Calculated properties

Calculations on ScGdCuO4 [Cmcm, No. 63] with HSE yield a magnetic moment of 1.00 μB per atom.

With optB88-vdW, we obtain for CdHgMn2S4 [P3m1, No. 156] (remark: not the ground state) a magnetic moment of 1.25 μB per atom.

Calculations on AgAuMn2As2 [P-4m2, No. 115] with GGA-PBE yield a magnetic moment of 1.16 μB per atom.

With PBE+D3(BJ), we obtain for ordered VS1.5Se0.5 [P-3m1, No. 164] a magnetic moment of 0.27 μB per atom.

With GGA-PBEsol, we obtain for Ni4In [P-6m2, No. 187] (lattice fixed to that of Cu4In) a magnetic moment of 0.41 μB per atom.

Calculations on HfMo2ReS8 [P3m1] (on the lattice of TiMo2ReS8) with PBE+D3(BJ) yield a magnetic moment of 0.05 μB per atom.

Calculations on ordered MnSe0.75Te0.25 [Pmm2, No. 25] (-3.6% [100] uniaxial strain, lateral dimensions fixed) with r²SCAN yield a magnetic moment of 0.00 μB per atom.

Calculations on MnNi3 [P4/mmm, No. 123] with GGA-PBEsol yield a magnetic moment of 0.74 μB per atom. Experimentally, MnNi3 (Cu3Au type (L1_2), Pm-3m) has a saturation moment per atom of 1.02 μB.

With r2SCAN+rVV10, we obtain for hcp nickel a magnetic moment of 0.70 μB per atom. In the lab, Ni (fcc, Fm-3m) shows a saturation moment per atom of 0.61 μB (0 K).

With GGA-PBEsol, we obtain for W3MnCo4P4 [Pm, No. 6] (+1.6% equibiaxial strain in (010)) a magnetic moment of 0.32 μB per atom.

Calculations on Ni2AlO4 [Fd-3m, No. 227] with PBE+U yield a magnetic moment of 0.43 μB per atom.

Calculations on FePt2Ni9 [P4/mmm, No. 123] (+3% equibiaxial strain in (110)) with LDA (VWN) yield a magnetic moment of 0.75 μB per atom.

Calculations on CoPt [Pm-3m, No. 221] with PW91 yield a magnetic moment of 1.17 μB per atom. Experiment gives CoPt (CuAu type, P4/mmm) a saturation moment per atom of 1 μB (0 K, ordered state).

Calculations on Co2Cu3 [R-3m, No. 166] (-3% equibiaxial strain in (0001)) with LDA yield a magnetic moment of 0.51 μB per atom.

With GGA-PBEsol, we obtain for Ta2CrC3 [C2/m, No. 12] (lattice fixed to that of Ta2WC3) a magnetic moment of 0.33 μB per atom.

Calculations on GdFe4Ga8 [I4/mmm] with PBE+U yield a magnetic moment of 0.07 μB per atom.

With PBE+U, we obtain for NbV3O8 [Cm, No. 8] a magnetic moment of 0.33 μB per atom.

Calculations on Fe2Ni [P-3m1, No. 164] with vdW-DF-C09 yield a magnetic moment of 1.93 μB per atom.

With GGA-PBEsol, we obtain for a two-dimensional structure of MnFeSSe (uniaxially strained in-plane by -1.2%, normal to a shortest lattice vector) (remark: doubtful) a magnetic moment of 0.31 μB per atom.

With r²SCAN, we obtain for Ca2FeTl2O6 [Cmce, No. 64] a magnetic moment of 0.00 μB per atom.

With WC, we obtain for triiron silicide (Fe3Si) [Fm-3m, No. 225] (pressurized to 20 GPa) a magnetic moment of 1.04 μB per atom. Measurements on Fe3Si (D0_3, Fm-3m) at ambient pressure find a saturation moment per atom of 1.15 μB (polycrystal, 300 K, MPMS magnetometry).

With GGA-PBEsol, we obtain for Fe2Mn [I4/mmm, No. 139] (-3% uniaxial strain parallel to [110]) (remark: doubtful) a magnetic moment of 0.71 μB per atom.

With GGA-PBE, we obtain for HgMnTe2 [P-4m2, No. 115] (+1.5% (001) biaxial strain, out-of-plane dimension fixed) a magnetic moment of 0.00 μB per atom.

Calculations on In2MnSnTe4 [I-42m] (+1.6% biaxial strain in the (001) plane) with GGA-PBE yield a magnetic moment of 0.00 μB per atom.

With rev-vdW-DF2, we obtain for VFe2Co [P4/mmm] (+1.5% uniaxial strain along [100], other dimensions held) (remark: doubtful) a magnetic moment of 1.07 μB per atom.

With GGA-PBEsol, we obtain for TiVO4 [P-421m, No. 113] (-3% equibiaxial strain in (100)) a magnetic moment of 0.17 μB per atom.

Calculations on NaMnGe3O8 [P-1, No. 2] with PBE+U yield a magnetic moment of 0.31 μB per atom.

Calculations on Ni2WMoO8 [C2/m, No. 12] with r²SCAN yield a magnetic moment of 0.33 μB per atom.

Calculations on Mn2Ni4InGa [R-3m, No. 166] with LDA yield a magnetic moment of 0.98 μB per atom. Experimentally, Mn2Ni4InGa (alloy, Fm-3m) has a saturation moment per atom of 1.034 μB (6 K, SQUID magnetometry).

Calculations on beta-chromium phosphate (+3% (001) biaxial strain, out-of-plane dimension fixed) with PBE0 (remark: not the ground state) yield a magnetic moment of 0.50 μB per atom.

Calculations on Nb3MnSe6 [P6322, No. 182] with GGA-PBEsol yield a magnetic moment of 0.42 μB per atom.

Calculations on terbium dioxide (TbO2) [Fm-3m, No. 225] (lattice fixed to that of PrO2) with GGA-PBE yield a magnetic moment of 2.33 μB per atom.